First-principles data

CuPt-ordered Ga0.5Al0.5As, uniaxial [1-100] strain of +3%; GGA-PBE; lattice parameter along the a axis: 4.152 angstrom; lattice parameter c: 19.81 angstrom; mass per unit volume: 4.234 g/cm^3; ⟨d_NN⟩: 2.491 angstrom; shortest Ga–X distance (X in the first shell): 2.502 angstrom; distance from Ga to its farthest first-shell neighbor: 2.532 angstrom
TiRuO4 in Cmmm, +1.5% biaxial strain in the (100) plane; GGA-PBE; lattice parameter along the a axis: 6.514 angstrom; lattice parameter b: 6.762 angstrom; lattice parameter c: 3.013 angstrom; mass per unit volume: 5.329 g/cm^3; ⟨d_NN⟩: 1.985 angstrom; shortest O–X distance (X in the first shell): 1.962 angstrom
paraelectric lithium metaniobate in R-3c; GGA-PBEsol; lattice parameter along the a axis: 5.184 angstrom; lattice parameter c: 13.64 angstrom; mass per unit volume: 4.642 g/cm^3; ⟨d_NN⟩: 1.972 angstrom; vs experiment: a = 5.138, c = 13.499 Å (diffraction); LiNbO3 (R3c): density = 4.7 g/cm³ (single crystal, Li-deficient)
dicalcium germanide in Pnma, ε_biax = -1.5% in the (001) plane; r²SCAN; lattice parameter along the a axis: 7.543 angstrom; lattice parameter b: 4.767 angstrom; lattice parameter c: 9.118 angstrom; mass per unit volume: 3.095 g/cm^3; ⟨d_NN⟩: 3.032 angstrom; shortest Ge–X distance (X in the first shell): 2.983 angstrom; vs experiment: Ca2Ge (Pnma): a = 7.734, b = 4.834, c = 9.069 Å (diffraction, on the paper's own axes)